DFT results

orthorhombic Ba2Mn2As3F in Imm2
functional: r2SCAN
calculated E_gap: 0.00 eV

CaY2Te4 in R-3m
functional: HSE06
calculated E_gap: 1.70 eV

orthorhombic RbGa3S5 in I212121
functional: HSE06
calculated E_gap: 3.15 eV

tetragonal CsZn4BiAs2 in P4/mmm
functional: r²SCAN+rVV10
calculated E_gap: 0.00 eV

monoclinic BaB2O4 in P21/c, start: r²SCAN
functional: GW (G0W0@r²SCAN)
calculated E_gap: 8.46 eV
observed: BaB2O4 (β, R3c): band gap = 6.24 eV (single crystal, 298 K, indirect, optical absorption edge)

rhombohedral BaCO3 in R3m
functional: HSE06
calculated E_gap: 6.59 eV

tetragonal LaCuOS in P4/nmm
functional: DD-r²SCANH with spin-orbit coupling
calculated E_gap: 3.06 eV
observed: band gap = 3.14 eV (tetragonal layered LaCuOS-type, powder, optical absorption edge)

CuAuCl4 in Pccm
functional: r²SCAN+D4
calculated E_gap: 0.05 eV

rhombohedral Li3SCl in R3m
functional: HSE06
calculated E_gap: 3.96 eV

monoclinic Li8Sb2O9 in C2/m
functional: HSE06
calculated E_gap: 4.18 eV

hexagonal KCdAs in P-6m2
functional: HSE06
calculated E_gap: 0.32 eV

triclinic Ca2CuIrO6 in P-1
functional: r2SCAN
calculated E_gap: 0.45 eV

rhombohedral BePO3F in R3, start: r²SCAN
functional: GW (G0W0@r²SCAN)
calculated E_gap: 10.66 eV

tetragonal La2Pd2Sn in P4/mbm
functional: PBE
calculated E_gap: 0.00 eV

tetragonal CsAu2As in P4/nmm
functional: HSE06
calculated E_gap: 0.87 eV

tetragonal V2MoO6 in P42/mnm
functional: r²SCAN+U
calculated E_gap: 0.00 eV

orthorhombic CsLiHg2S3 in Pmm2
functional: HSE06
calculated E_gap: 1.83 eV

tetragonal LiScO2 in I41/amd
functional: r²SCANh
calculated E_gap: 5.49 eV

orthorhombic CsNaAu2S2 in Cmme
functional: r²SCAN+rVV10
calculated E_gap: 2.19 eV

orthorhombic CuSiB6 in Pbcn
functional: HSEsol
calculated E_gap: 1.83 eV

hexagonal Li3CaMg2N3 in P63/mmc
functional: HSE06
calculated E_gap: 3.31 eV

tetragonal KBe2AsSe in I4mm
functional: HSE06
calculated E_gap: 2.63 eV

FeRh3 in P63/mmc
functional: r2SCAN
calculated E_gap: 0.00 eV

CsNaBi2O4 in C2
functional: HSEsol
calculated E_gap: 2.97 eV

monoclinic MnVO4·H2O in C2/c
functional: r2SCAN
calculated E_gap: 1.24 eV

trigonal Li2Ni3Al7 in P-3m1
functional: PBE
calculated E_gap: 0.00 eV

cubic perovskite LaScO3
functional: HSE06
calculated E_gap: 4.19 eV
observed: LaScO3 (Pnma): band gap = 6.0 eV (onset of optical conductivity)

triclinic BaGa2SnSe6 in P1
functional: PBEsol
calculated E_gap: 1.17 eV
observed: BaGa2SnSe6 (trigonal, R3): band gap = 1.95 eV

tetragonal Tl2CdF4 in I4/mmm
functional: HSE06
calculated E_gap: 4.85 eV

tetragonal ErMo2Ga4 in I4/mmm
functional: r2SCAN
remark: 4f levels left out
calculated E_gap: 0.00 eV

orthorhombic KBaP5 in Imm2
functional: HSE06
calculated E_gap: 0.00 eV

monoclinic Rb2I3Br3 in P21/m
functional: HSE06
calculated E_gap: 2.80 eV